{"compound": "PbSn4Se5", "space_group": "I4/mmm", "system": "(110) facet, 6.0 Å film", "method": "DFT-PBE", "EA [eV]": 3.32}
{"compound": "W2TiVO8", "space_group": "Cmmm", "system": "(010) facet, 6.9 Å film", "method": "DFT-PBE", "remark": "doubtful", "surface energy γ [J/m2]": 0.73}
{"compound": "zinc-blende AlSb", "system": "(110) facet, 13.1 Å film", "experiment": "ionisation energy 5.22 eV ((110) face)", "method": "LAK", "ionisation energy [eV]": 5.04}
{"compound": "CuInTe2", "space_group": "P-4m2", "system": "atomically thin sheet, 3 layers", "method": "PBE+D3(BJ)", "cleavage energy E_cl [J/m2]": 0.49}
{"compound": "TiSn3S6Se2", "space_group": "Cm", "method": "DFT-PBE", "unit-cell parameter a [Å]": 12.64, "b [Å]": 7.635, "unit cell dimension c [Å]": 7.315}
{"compound": "C15 HfZn2", "system": "Ta_Hf, 25% Ta", "method": "DFT-PBEsol", "remark": "doubtful", "D(E) averaged from about 0.4 eV below to about 0.4 eV above E_F [states/eV per atom]": 0.818}
{"compound": "Li3Sb", "space_group": "P63/mmc", "system": "(11-20) facet, 4.6 Å film", "experiment": "Li3Sb (α, Na3As type, P63/mmc): ionisation energy 3.9 eV (photoemissive threshold)", "method": "DFT-PBE", "ionisation energy [eV]": 3.21}
{"compound": "cubic TaC", "system": "(001) facet, 13.4 Å film", "experiment": "TaC (phase not stated): mean surface energy 1.29 J/m² (1373 K)", "method": "DFT-PBE", "surface energy γ [J/m2]": 1.51}
{"compound": "TiO2", "space_group": "P3121", "system": "(10-11) facet, 3.9 Å film", "experiment": "bulk TiO2 (anatase, I41/amd): smallest direct gap 3.5 eV", "method": "DFT-HSE06", "calculated min. direct gap [eV]": 4.109}
{"compound": "SiO2", "system": "(100) film, about 8 Å thick, with Se for the outermost O", "method": "DFT-PBE", "work function φ [eV]": 3.65}
{"compound": "inverse perovskite LiSrH3", "space_group": "Pm-3m", "system": "neutral H vacancy, 40-atom cell", "method": "DFT (LDA)", "net spin magnetisation per cell [μ_B]": 0.998, "maximum site-projected spin moment [μ_B]": 0.132}
{"compound": "Cs2ZnBr4", "space_group": "Pnma", "method": "PBE+D3(BJ)", "heat of formation [eV/atom]": -1.76}
{"compound": "Ag6In8BiSb", "space_group": "Cm", "method": "PET-MAD-S 1.6 (machine-learned potential)", "heat of formation [eV/atom]": 0.02}
{"compound": "MgZnSiGeO6", "space_group": "R3", "method": "DFT-PBE", "ΔH_mix relative to MgZnGe2O6 (R3) and MgZnSi2O6 (R3) [meV atom⁻¹]": 6.238}
{"compound": "Hf6Al2CN", "space_group": "C2/m", "system": "neutral V_Hf (next to 1 C and 1 N), 30-atom cell", "method": "r2SCAN+D3(BJ)", "D(E) averaged from about 0.4 eV below to about 0.4 eV above E_F [states/eV per atom]": 0.533}
{"compound": "orthorhombic SrHfO3", "space_group": "Pnma", "system": "Sc_Hf, 1 in 8", "method": "PET-OMat-S (machine-learned potential)", "substitutional energy [eV]": 1.88}